r²SCAN+D3(BJ) run on Sn4Te2S3Se3 in P3m1 finished: electron effective mass = 0.35 m0
rVV10 run on SnGeSb2Te5 in R3m finished: E_form = -0.14 eV atom⁻¹
GFN1-xTB (tight binding) run on Si2CGe in Pmm2, -1.5% uniaxial strain along [010] finished: average volume per atom = 16.8 Å^3/atom
r²SCAN+D3(BJ)-ATM run on BaSnO3 in R-3 finished: frequency of the lowest Γ-point optical mode (negative values denote imaginary frequencies) = 103.6 cm⁻¹, one-third of the trace of the high-frequency dielectric tensor = 3.755, orientationally averaged refractive index in the long-wavelength limit = 1.938, birefringence (ne − no) = -0.063; vs experimental value: BaSnO3 (Pm-3m): electronic permittivity 3.39 (single crystal, 298 K, melt-grown, ellipsometry); BaSnO3 (cubic perovskite, Pm-3m): refractive index 2.35 (single crystal, at 355 nm)
rVV10 run on LiF in I4/mmm (remark: without LO-TO splitting) finished: ω_max(Γ) = 455 cm⁻¹; vs experimental value: LiF (Fm-3m): highest zone-centre phonon 305.2 cm⁻¹
optB88-vdW run on PbAl₂S₄ in No. 97 (remark: without LO-TO splitting) finished: ω_max(Γ) = 495 cm⁻¹
vdW-DF-cx run on VRh7 in Fm-3m finished: E_form = -0.19 eV atom⁻¹
HSE06 run on Cd₃ZnSTe₃ in No. 160, +3% biaxial strain in the (11-20) plane, other dimensions held finished: frequency of the lowest Γ-point optical mode (negative values denote imaginary frequencies) = 28.83 cm⁻¹